{"formula": "YScGaN3", "sg": "#156", "xc": "SevenNet-0+D3(BJ) (machine-learned potential)", "bulk modulus K [GPa]": 207}
{"formula": "CrPbO4", "sg": "#65", "experiment": "CrPbO4 (P21/c): bulk modulus = 57 GPa (powder, 295 K, X-ray diffraction in a diamond cell)", "xc": "MACE-MPA-0 (machine-learned potential)", "bulk modulus K [GPa]": 145}
{"formula": "AsSbSTe2", "sg": "#160", "xc": "PET-OMat-S+D3(BJ) (machine-learned potential)", "bulk modulus K [GPa]": 40}
{"formula": "ordered Ge0.125Si0.875", "sg": "#25", "xc": "GFN1-xTB (tight binding)", "bulk modulus K [GPa]": 83}